rhombohedral intermetallic Ca2Au5Zn12 in R-3m, rhombohedral / r2SCAN meta-GGA / theoretical band gap with SOC: 0.00 eV
hexagonal yttrium gold germanide (YAuGe) in P-62m, hexagonal / HSE06 hybrid DFT / theoretical band gap with SOC: 0.00 eV [measured: YAuGe (P63mc): band gap 0 eV (a metal, no gap)]
orthorhombic intermetallic Y3Pd4Sn4 in Immm, orthorhombic / r2SCAN meta-GGA / theoretical band gap with SOC: 0.00 eV
tetragonal intermetallic Nb2RhAu in P4/mmm, tetragonal / r2SCAN meta-GGA / theoretical band gap with SOC: 0.00 eV
orthorhombic tantalum platinum sulfide (TaPtS5) in Cmcm, orthorhombic / HSE06 hybrid DFT / theoretical band gap with SOC: 0.00 eV
hexagonal intermetallic Sc2Re3Al in P63/mmc, hexagonal / r2SCAN meta-GGA / theoretical band gap with SOC: 0.00 eV
orthorhombic intermetallic AgAu4Al in Cmmm, orthorhombic / r2SCAN meta-GGA / theoretical band gap with SOC: 0.00 eV
tetragonal palladium platinum silver boride (PdPt2AgB) in P4/mmm, tetragonal / r2SCAN meta-GGA / theoretical band gap with SOC: 0.00 eV
SrPt2Zn2 in I4/mmm / r2SCAN meta-GGA / theoretical band gap with SOC: 0.00 eV
orthorhombic intermetallic TiW in Amm2, orthorhombic / r2SCAN meta-GGA / theoretical band gap with SOC: 0.00 eV
La5YBi6 in C2/m / HSE06 hybrid DFT / theoretical band gap with SOC: 0.00 eV
Tl2AlF5 in Cmcm / HSE06 hybrid DFT / theoretical band gap with SOC: 4.78 eV
YAu2Sb in R3m / r2SCAN meta-GGA / theoretical band gap with SOC: 0.00 eV
monoclinic barium uranium beryllium phosphide (Ba2UBe2P4) in C2/m, monoclinic / r2SCAN meta-GGA / theoretical band gap with SOC: 0.00 eV
Sr2AuAl3 in Fmmm / r2SCAN meta-GGA / theoretical band gap with SOC: 0.00 eV
monoclinic indium titanium telluride (InTi5Te8) in C2/m, monoclinic / r2SCAN+rVV10 / theoretical band gap with SOC: 0.00 eV
Sc2PtAu in P4/mmm / r2SCAN meta-GGA / theoretical band gap with SOC: 0.00 eV
rhombohedral Y8Te4Se3S in R-3m, rhombohedral / HSE06 hybrid DFT / theoretical band gap with SOC: 0.00 eV
Nb6WMo5 in Immm / r2SCAN meta-GGA / theoretical band gap with SOC: 0.00 eV
monoclinic Cs2Po2Se3 in C2/m, monoclinic / HSE06 hybrid DFT / theoretical band gap with SOC: 0.27 eV
orthorhombic intermetallic Pd2In2Sn in Pmmn, orthorhombic / r2SCAN meta-GGA / theoretical band gap with SOC: 0.00 eV
monoclinic strontium indium oxide (Sr3InO) in C2/m, monoclinic / HSE06 hybrid DFT / theoretical band gap with SOC: 0.00 eV
Rb2Tl2Br5 in Ima2 / r2SCAN+rVV10 / theoretical band gap with SOC: 0.00 eV
Pd7GaTe2 in I4/mmm / r2SCAN meta-GGA / theoretical band gap with SOC: 0.00 eV
tetragonal intermetallic TaNb2Mo in P4/mmm, tetragonal / r2SCAN meta-GGA / theoretical band gap with SOC: 0.00 eV
Ta2Ni3Al in P63/mmc / r2SCAN meta-GGA / theoretical band gap with SOC: 0.00 eV
monoclinic magnesium hafnium phosphide (MgHf3P4) in P2/c, monoclinic / r2SCAN meta-GGA / theoretical band gap with SOC: 0.00 eV
rhombohedral intermetallic Pt3Cu4 in R3, rhombohedral / r2SCAN meta-GGA / theoretical band gap with SOC: 0.00 eV
orthorhombic tantalum manganese boride (TaMnB) in Pmma, orthorhombic / r2SCAN meta-GGA / theoretical band gap with SOC: 0.00 eV
monoclinic lithium lanthanum protactinium telluride (Li2LaPaTe4) in P2/m, monoclinic / r2SCAN+rVV10 / theoretical band gap with SOC: 0.00 eV
rhombohedral sodium indium iridium sulfide (Na4InIr3S8) in R-3m, rhombohedral / HSE06 hybrid DFT / theoretical band gap with SOC: 2.26 eV
rhombohedral sodium thallium indium oxide (Na4TlIn3O8) in R-3m, rhombohedral / HSE06 hybrid DFT / theoretical band gap with SOC: 2.80 eV